Computed values

compound; space group; system; method; remark; result; measured
monoclinic zirconia; No. 14; at 3 GPa; DFT-PBEsol; -; bulk modulus 170 GPa; ZrO2 (ZrO2 type, 7-coordinated, P21/c) at ambient pressure: bulk modulus = 210 GPa
InW3; Fm-3m; -; PET-MAD-S 1.6 (machine-learned potential); -; bulk modulus 244 GPa; -
WTa₂CN₂; No. 156; -; DFT-PBEsol; -; volume 10.6 Å³ per atom; -
Cu₂AgSb; No. 187; constrained to the InCu₂Sb lattice; DFT-PBE; -; "mean density of states in a window of roughly ±0.2 eV centred on EF 0.497 states/eV per atom; mean Fermi velocity ⟨vF⟩ 7.853 10⁵ m/s"; -
GaBPSb; No. 156; biaxially strained by +3% in the (0001) plane; DFT-PBEsol; -; "single-crystal elastic constant C33 214.2 GPa; single-crystal elastic constant C44 46.33 GPa; elastic strain energy 22.04 meV per atom; ν (Hill average) 0.171; speed of sound (longitudinal, polycrystalline) 5.614 km s⁻¹; vt (polycrystal) 3.536 km s⁻¹"; -
InY₂N₃; No. 164; -; optB88-vdW; -; ΔHf -1.48 eV/atom; -
δ′-niobium nitride; No. 194; biaxially strained by -1.2% in the (0001) plane; DFT-PBEsol; -; "lattice parameter a 2.923 Å; unit cell dimension c 5.545 Å; density ρ 8.656 g/cm³; nearest-neighbor distance averaged over all atoms 2.184 Å; minimum first-shell distance around N 2.184 Å; d_max from N to its first coordination shell 2.184 Å"; "unstrained NbN (cubic, Fm-3m): density = 8.47 g/cm³ (298 K); unstrained NbN (δ', anti-NiAs type, P63/mmc): a = 2.967, c = 5.547 Å"
rock-salt TiC; Fm-3m; -1.2% biaxial strain in the (001) plane; DFT-r2SCAN; -; volume 10.0 Å³ per atom; unstrained TiC (Fm-3m): volume = 10.13 Å³/atom (diffraction)
alpha-calcium fluoride; -; at 5 GPa; DFT-PBEsol; -; "lowest zone-center optical phonon frequency (negative if imaginary) 289.7 cm⁻¹; average κL at 300 K 15.59 W/mK; isotropic average of the lattice thermal conductivity tensor at 300 K in the absence of isotopic disorder 15.72 W/mK"; CaF2 (Fm-3m) at ambient pressure: thermal conductivity = 9.7 W/(m K) (295 K, two-strip method)
matlockite PbFCl; -; -; DFT-PBE; -; calculated direct band gap 3.482 eV; band gap = 5.2 eV (single crystal, reflection spectroscopy)
TaN (tantalum nitride); No. 109; -; DFT-PBEsol; -; elastic Debye temperature θD 629.8 K; -
HfVGe2; P4/mmm; -; SevenNet-0 (machine-learned potential); not the ground state; volume 18.3 Å³ per atom; -